Calculated properties

Mn6WNb in P3m1 by r2SCAN -> highest magnetic moment on any atom 3.96 Bohr magnetons, μ0M 0.00 T, absolute spin polarisation at the Fermi level 0.00 %
CsLiMg3Co8Si16O40F8 in C2 by r2SCAN+U+rVV10 (remark: the magnetic order is undecided) -> highest magnetic moment on any atom 2.63 Bohr magnetons, μ0M 0.29 T, magnetic energy difference ΔE = E_other − EFM (lowest-energy other order) 0.0 meV per magnetic atom
CrTi3C in Cmcm by r2SCAN -> highest magnetic moment on any atom 3.13 Bohr magnetons, μ0M 0.00 T, absolute spin polarisation at the Fermi level 0.00 %, magnetic energy difference ΔE = E_other − EFM (lowest-energy other order) -16 meV per magnetic atom
MoMn2O5 in I41/amd by r2SCAN -> highest magnetic moment on any atom 4.08 Bohr magnetons, μ0M 0.00 T, magnetic energy difference ΔE = E_other − EFM (lowest-energy other order) -80 meV per magnetic atom
IrNi11 in P-62m by r2SCAN -> highest magnetic moment on any atom 0.83 Bohr magnetons, μ0M 0.79 T, absolute spin polarisation at the Fermi level 79 %, magnetic energy difference ΔE = E_other − EFM (lowest-energy other order) 90 meV per magnetic atom
Zn2FeHf in R3m by r2SCAN (remark: the magnetic order is undecided) -> highest magnetic moment on any atom 2.48 Bohr magnetons, μ0M 0.28 T, absolute spin polarisation at the Fermi level 7 %, magnetic energy difference ΔE = E_other − EFM (lowest-energy other order) 0.0 meV per magnetic atom
TcFe2O5 in C2/c by r2SCAN+U -> highest magnetic moment on any atom 3.81 Bohr magnetons, μ0M 0.00 T, magnetic energy difference ΔE = E_other − EFM (lowest-energy other order) -230 meV per magnetic atom
Ag2Fe3HfAs4 in P4mm by r2SCAN+rVV10 (remark: the magnetic order is undecided) -> highest magnetic moment on any atom 2.98 Bohr magnetons, μ0M 0.58 T, absolute spin polarisation at the Fermi level 23 %
V3Fe3Sn4 in P-3m1 by r2SCAN (remark: the magnetic order is undecided) -> highest magnetic moment on any atom 2.76 Bohr magnetons, μ0M 0.67 T, absolute spin polarisation at the Fermi level 16 %, magnetic energy difference ΔE = E_other − EFM (lowest-energy other order) 4 meV per magnetic atom
Rh2AlFeO6 in P-6m2 by r2SCAN+U -> highest magnetic moment on any atom 3.66 Bohr magnetons, μ0M 0.00 T, magnetic energy difference ΔE = E_other − EFM (lowest-energy other order) -300 meV per magnetic atom
Mn6GaGe in I-4m2 by PBEsol (remark: the magnetic order is undecided) -> highest magnetic moment on any atom 2.26 Bohr magnetons, μ0M 0.00 T, absolute spin polarisation at the Fermi level 0.00 %, magnetic energy difference ΔE = E_other − EFM (lowest-energy other order) -54 meV per magnetic atom
Ni2Bi2O5 in P-1 by r2SCAN+U+rVV10 -> highest magnetic moment on any atom 1.66 Bohr magnetons, μ0M 0.00 T, magnetic energy difference ΔE = E_other − EFM (lowest-energy other order) -9 meV per magnetic atom
Al2Fe3 in I41/amd by r2SCAN -> highest magnetic moment on any atom 2.71 Bohr magnetons, μ0M 0.00 T, absolute spin polarisation at the Fermi level 0.00 %, magnetic energy difference ΔE = E_other − EFM (lowest-energy other order) -6.9 meV per magnetic atom
AlHg3CuO5 in P21 by r2SCAN -> highest magnetic moment on any atom 0.60 Bohr magnetons, μ0M 0.00 T, magnetic energy difference ΔE = E_other − EFM (lowest-energy other order) -26 meV per magnetic atom
Pt3Co in P63/mmc by r2SCAN (remark: the magnetic order is undecided) -> highest magnetic moment on any atom 2.30 Bohr magnetons, μ0M 0.65 T, absolute spin polarisation at the Fermi level 27 %, magnetic energy difference ΔE = E_other − EFM (lowest-energy other order) 1 meV per magnetic atom; vs observed: Pt3Co (Pm-3m): ordered moment = 1.64 μB (for Co, polarized neutron diffraction), saturation magnetisation = 0.377 T
WFeBr3Cl3 in Pmma by r2SCAN+U+rVV10 -> highest magnetic moment on any atom 4.05 Bohr magnetons, μ0M 0.00 T, magnetic energy difference ΔE = E_other − EFM (lowest-energy other order) -123 meV per magnetic atom
ScFeCoO4 in R3m by r2SCAN+U -> highest magnetic moment on any atom 3.79 Bohr magnetons, μ0M 0.00 T, magnetic energy difference ΔE = E_other − EFM (lowest-energy other order) -138 meV per magnetic atom
NbNi3O6 in Pbcn by r2SCAN+U -> highest magnetic moment on any atom 1.67 Bohr magnetons, μ0M 0.00 T, magnetic energy difference ΔE = E_other − EFM (lowest-energy other order) -36 meV per magnetic atom
Fe2ThGeC in P4mm by r2SCAN -> highest magnetic moment on any atom 2.43 Bohr magnetons, μ0M 0.00 T, absolute spin polarisation at the Fermi level 0.00 %, magnetic energy difference ΔE = E_other − EFM (lowest-energy other order) -181 meV per magnetic atom
Ni5Li3OF11 in P1 by r2SCAN+U -> highest magnetic moment on any atom 1.74 Bohr magnetons, μ0M 0.11 T, magnetic energy difference ΔE = E_other − EFM (lowest-energy other order) -13 meV per magnetic atom
WCu3O5 in Pmma by r2SCAN+U -> highest magnetic moment on any atom 0.57 Bohr magnetons, μ0M 0.00 T, magnetic energy difference ΔE = E_other − EFM (lowest-energy other order) -22 meV per magnetic atom
TiCrMg2N4 in C2/m by r2SCAN (remark: the magnetic order is undecided) -> highest magnetic moment on any atom 1.88 Bohr magnetons, μ0M 0.31 T, absolute spin polarisation at the Fermi level 100 %
MnO2 in Pbcn by r2SCAN+U -> highest magnetic moment on any atom 2.56 Bohr magnetons, μ0M 0.00 T, magnetic energy difference ΔE = E_other − EFM (lowest-energy other order) -20 meV per magnetic atom; vs observed: MnO2 (rutile, P42/mnm): ordered moment = 2.34 μB (for Mn, neutron scattering)
Ti7V6N12 in R-3 by r2SCAN -> highest magnetic moment on any atom 1.22 Bohr magnetons, μ0M 0.00 T, absolute spin polarisation at the Fermi level 5 %, magnetic energy difference ΔE = E_other − EFM (lowest-energy other order) -23 meV per magnetic atom